ZrPtSSe3 in Pm, #6; HSE06+D3(BJ); cell volume per atom: 20.9 Å^3/atom
Nb3Ru in Fm-3m; r2SCAN meta-GGA; cell volume per atom: 16.6 Å^3/atom
CuInSb in P4/nmm; OFR2; cell volume per atom: 21.7 Å^3/atom
K3ClBr2 in P-3m1, #164, at 1 GPa; optB88-vdW; cell volume per atom: 32.4 Å^3/atom
Ti5Mo4Al in P4/mmm, #123; r2SCAN meta-GGA; cell volume per atom: 15.9 Å^3/atom
RhCuTe4 in P2/m, #10, at 8 GPa; HSE06 hybrid DFT; cell volume per atom: 22.0 Å^3/atom
Ga3BNAs3 in Pmm2; GGA-PBEsol; cell volume per atom: 17.1 Å^3/atom
Ti4RhPd in P4/mmm, #123, -3% biaxial strain in the (001) plane; PET-OMat-S (machine-learned potential); cell volume per atom: 15.7 Å^3/atom
cubic Laves phase LaPt2; r2SCAN meta-GGA; cell volume per atom: 19.9 Å^3/atom; vs expt.: volume 19.58 Å³/atom (diffraction)
cuprous cyanide in R3m, #160; HSE06+D3; cell volume per atom: 18.4 Å^3/atom
KNa2TlBr4 in P2/m, #10; r2SCAN meta-GGA; cell volume per atom: 31.3 Å^3/atom
Sc3As2S in Immm, #71, at 5 GPa; r2SCAN meta-GGA; cell volume per atom: 18.7 Å^3/atom
MgCu2S2 in P-3m1, #164; rev-vdW-DF2; cell volume per atom: 15.7 Å^3/atom
Mg3Zn3S2Te4 in Cm, #8; PET-MAD-S 1.6 (machine-learned potential); cell volume per atom: 27.4 Å^3/atom
Ti5VC3N3 in P3m1, #156; HSE06 hybrid DFT; cell volume per atom: 9.4 Å^3/atom
rhombohedral BTO, +1.6% biaxial strain in the (0001) plane; PBEsol+U (remark: doubtful); cell volume per atom: 13.1 Å^3/atom; vs expt.: unstrained BaTiO3 (R3m): volume 12.83 Å³/atom (diffraction)
HfV3Ru4 in P4/mmm; r2SCAN meta-GGA (remark: doubtful); cell volume per atom: 14.4 Å^3/atom
A15 Ti3Pd; r2SCAN meta-GGA; cell volume per atom: 16.0 Å^3/atom
Hf3SSe5 in P3m1, #156; r2SCAN+rVV10; cell volume per atom: 24.7 Å^3/atom
Ba4SbTe2Cl in I4/mmm, #139; PET-MAD-S 1.6 (machine-learned potential); cell volume per atom: 42.4 Å^3/atom
HfPt2Ni in P4/mmm; DFT-LDA; cell volume per atom: 14.4 Å^3/atom
ZrCo2Ge in Immm; HISS; cell volume per atom: 13.9 Å^3/atom
Ga5Si in P-62m, #189; rev-vdW-DF2; cell volume per atom: 18.7 Å^3/atom
TaMo2WN2 in P4mm, #99; r2SCAN meta-GGA; cell volume per atom: 12.1 Å^3/atom